Simulation summary

RuB2 (Pmmn)
functional: DFT (r2SCAN)
unit cell dimension a: 2.867 Å
b-axis lattice constant: 4.643 Å
lattice parameter c: 4.039 Å
observed: a = 4.646, b = 2.866, c = 4.046 Å (orthorhombic, powder XRD, on the paper's own axes)